Simulation summary

| crystal | space group | experiment | theory | result |
|---|---|---|---|---|
| Lu2ScRuC4 | Immm | - | DFT-r2SCAN | volume per atom 12.4 Å3/atom |
| Cu3AcCa2O6 | C2/m | - | r²SCAN+rVV10 | E_form -2.16 eV per atom |
| SiAsH | Cmc21 | - | HSE06+D3 | magnetic moment 0.00 Bohr magnetons per atom |
| MgSr3Ge2O8 | P-3m1 | - | DFT-r2SCAN | magnetic moment 0.00 Bohr magnetons per atom |
| InLuF6 | R-3 | - | DFT-HSE06 | calculated band gap Eg 7.93 eV |
| AsOBr | C2 | - | r²SCAN+D4 | chain binding energy 144 meV/Å; binding energy per unit chain length with the dispersion term omitted 71 meV/Å |
| SnBaAg2Te4 | I222 | - | r²SCAN+rVV10 | E_form -0.63 eV per atom |
| La2MnPdO6 | R-3 | - | DFT-r2SCAN | volume per atom 12.4 Å3/atom |
| CoNi3O4 | R-3m | - | a learned potential, quasi-harmonic to first order, on a structure that the potential relaxed and DFT didn't | αL (directional avg., 300 K, ML potential) 9.8 10⁻⁶/K; mean linear thermal expansion coefficient from 300 to 1000 K predicted by a machine-learning potential 11.3 10⁻⁶/K; Grüneisen γ (300 K, ML potential) 1.62; αV KT (300 K, ML potential) 5.96 MPa/K; αa(300 K) from a machine-learned interatomic potential 9.6 10⁻⁶/K; linear thermal expansion coefficient along the b axis at room temperature from a machine-learned potential 9.6 10⁻⁶/K |
| indium(I) chloride (InCl) | Cmcm | density 4.18 g/cm³ (red, 298 K) | rev-vdW-DF2 | density ρ 4.27 g/cm3; ΔE vs. competing phases -22 meV per atom |
| Na2TiBr6 | R-3 | - | DFT-HSE06 | calculated band gap Eg 2.65 eV |
| GaZr2N | P63/mmc | - | phonons alone in r²SCAN, at 300 K | electron MFP at room temperature from r²SCAN 6.6 nm |
| Na7(HPO4)2(PO4) | Pmn21 | - | DFT-HSE06 | calculated band gap Eg 5.64 eV |
| SbSBr | Pnma | volume 26.01 Å³/atom (diffraction) | optB86b-vdW | volume per atom 26.6 Å3/atom |
| Cd2SrAs2 | P-3m1 | - | r²SCAN+rVV10 | κ_lat along the lowest-conductivity axis (T = 300 K, BTE, r²SCAN) 2.71 W/(m·K); relative coherence contribution to the lattice thermal conductivity at room temperature (BTE, r2SCAN) 3 %; average phonon broadening relative to mode frequency at room temperature from the BTE with the r2SCAN functional 2.9 %; ratio of largest to smallest principal lattice thermal conductivity at room temperature from the phonon Boltzmann equation at the r²SCAN level 1.29; phonon mean free path at which the normalized cumulative κL reaches 0.5 (BTE with r2SCAN, T = 300 K) 48.7 nm; isotopically pure average lattice thermal conductivity at room temperature (r2SCAN, BTE) 3.27 W/(m·K) |
| Pt3RuCsP2 | I4/mmm | - | DFT-r2SCAN | E_form -0.53 eV per atom |
| SrNdCrO4 | I4mm | - | r²SCAN+U | volume per atom 13.0 Å3/atom |
| YLaCF | R3m | - | DFT-r2SCAN | magnetic moment 0.00 Bohr magnetons per atom |
| Ir2CdTe4 | Fd-3m | - | DFT-r2SCAN | clamped-ion dielectric permittivity ε(∞) 14.40 |
| PtPdCsSe3 | C2/m | - | r²SCAN+rVV10 | magnetic moment 0.00 Bohr magnetons per atom |
| Ga3NiY2 | P3m1 | - | DFT-r2SCAN | average 700–1350 nm optical absorption per particle volume for a small spherical nanoparticle in water 5.5 μm² per μm³; average 400–700 nm optical absorption per particle volume for a small spherical nanoparticle in water 16.4 μm² per μm³ |
| PtTeI | Pmmn | - | r²SCAN+rVV10 | spectral width of the hyperbolic region 1.83 eV; chroma √(a*² + b*²) 10; perceptual lightness L* 76; CIE a* 2; CIELAB yellow-blue coordinate b* 9; lowest principal plasma energy 1.36 eV |
| magnesium selenite (MgSeO3) | Pnma | - | r²SCAN+rVV10 | density ρ 4.48 g/cm3; ΔE vs. competing phases 17 meV per atom; atomization energy per atom 4.43 eV per atom |
| TlMgAs | F-43m | - | r²SCAN+rVV10 | density ρ 6.85 g/cm3; ΔE vs. competing phases 292 meV per atom; atomization energy per atom 2.56 eV per atom |
| TiPN3 | Amm2 | - | r²SCAN, of the electrons alone, at long wavelengths | RI 2.594; birefringence magnitude 0.488 |
| H3O5LiSe | P1 | - | DFT-r2SCAN | clamped-ion dielectric permittivity ε(∞) 2.35; lowest optical phonon frequency ω_opt(Γ) 95 cm-1; ω_max(Γ) with LO–TO splitting 2966 cm-1 |
| LiYSn | P63mc | - | DFT-HSE06 | calculated band gap Eg 0.00 eV |
| YGeSbO6 | R3 | - | DFT-HSE06 | calculated band gap Eg 5.41 eV |
| Mg2RaSb2 | P-3m1 | - | r²SCAN+rVV10 | calculated smallest direct band-gap energy Eg,dir 1.79 eV |
| zinc cyanamide (ZnCN2) | I-4m2 | - | DFT-r2SCAN | r2SCAN high-frequency relative permittivity 3.43 |
| CaGeP2S6 | P21 | - | DFT-r2SCAN | clamped-ion dielectric permittivity ε(∞) 5.76; lowest optical phonon frequency ω_opt(Γ) 57 cm-1; ω_max(Γ) with LO–TO splitting 657 cm-1; minimum eigenvalue of the static dielectric tensor 11.03 |
| CuBiBaS3 | P4/nmm | - | DFT-PBE | E_form -0.89 eV per atom |